First-principles data

In the lab, unstrained BP (F-43m) shows a volume of 11.77 Å³/atom (diffraction). PET-OMAD-S (machine-learned potential) gives zinc-blende BP (space group No. 216) (biaxially strained by -4.5% in the (111) plane) a mean atomic volume of 10.7 Å³/atom.
As measured, LaAlO3 (E2_1 (perovskite type), Pm-3m) at ambient pressure has a = 3.79 Å. As measured, LaAlO3 (rhombohedral perovskite, R-3c) at ambient pressure has a density of 6.51 g/cm³. DFT (LDA) gives cubic LaAlO3 (space group Pm-3m) (at 6 GPa) a lattice parameter a of 3.713 Å, a calculated density of 6.939 g/cc, a mean NN distance of 2.010 Å, a min. La–1NN distance of 2.625 Å, a longest center-to-vertex distance in the La coordination polyhedron of 2.625 Å and a volumetric strain of -2.512 %.
DFT-PBEsol predicts that chalcopyrite NaPN2 (space group I-42d) (remark: without LO-TO splitting) has a highest Γ-point phonon frequency of 1085 cm⁻¹.
DFT (r2SCAN) predicts that an isolated sheet of WVS4 (both in-plane lattice constants changed by +1.5%) has a calculated VBM–CBM gap of 0.00 eV.
GLLB-SC predicts that monoclinic Zn8S2Se3Te3 (space group No. 6) (biaxially strained by -1.5% in the (001) plane) has a calculated minimum direct band gap of 0.964 eV.
DFT-PBEsol predicts that hexagonal HfN (space group No. 194) (remark: without LO-TO splitting) has a highest Γ-point phonon frequency of 479 cm⁻¹.
DFT (LDA) gives rhombohedral PtCoSi4 (space group No. 166) a DOS near E_F (about ±0.2 eV) of 0.201 states/eV per atom.
DFT-PBE gives monoclinic AgCu4Al5 (space group No. 12) a DOS near E_F (about ±0.2 eV) of 0.216 states/eV per atom.
Experimentally, unstrained Bi3Se4 (rhombohedral, related to tetradymite, R-3m) has a = 4.23, c = 40.5 Å (hexagonal axes, electron diffraction). PBE+D3(BJ) gives rhombohedral Bi3Se4 (space group No. 166) (+0.8% uniaxial deformation along [1-100]) a c of 36.83 Å, a calculated density of 7.903 g/cc, a mean NN distance of 2.909 Å, a min. Se–1NN distance of 2.862 Å, a longest center-to-vertex distance in the Se coordination polyhedron of 3.148 Å and a strain averaged over the two transverse directions of -0.405 %.
DFT (LDA) predicts that trigonal AlGaN2 (space group No. 156) (-1% uniaxial deformation along [1-100]) has a mean atomic volume of 10.6 Å³/atom.
DFT-PBEsol gives rhombohedral Ta5NbN6 (space group No. 146) (under 3 GPa pressure) a lattice parameter a of 5.392 Å, a c of 18.11 Å, a calculated density of 11.82 g/cc, a mean NN distance of 1.964 Å, a min. N–1NN distance of 1.961 Å and a longest center-to-vertex distance in the N coordination polyhedron of 2.109 Å.
DFT (LDA) gives trigonal In2GaS4 (space group No. 156) a mean atomic volume of 22.9 Å³/atom.
DFT-PBEsol predicts that monoclinic LuYNi4Si4 (space group No. 12) (biaxially strained by +0.75% in the (001) plane) has a mean atomic volume of 14.5 Å³/atom.
DFT-PBEsol predicts that monoclinic Pt2CoNi2Al5 (space group No. 12) (-0.8% uniaxial deformation along [010]) has a mean atomic volume of 12.7 Å³/atom.
GFN1-xTB (tight binding) gives orthorhombic Ga3AlN4 (space group No. 38) a mean atomic volume of 12.8 Å³/atom.
DFT (LDA) gives Eu4Ag3InAs4 (space group P-6m2) (at 1.5 GPa) a volumetric strain of -2.492 %.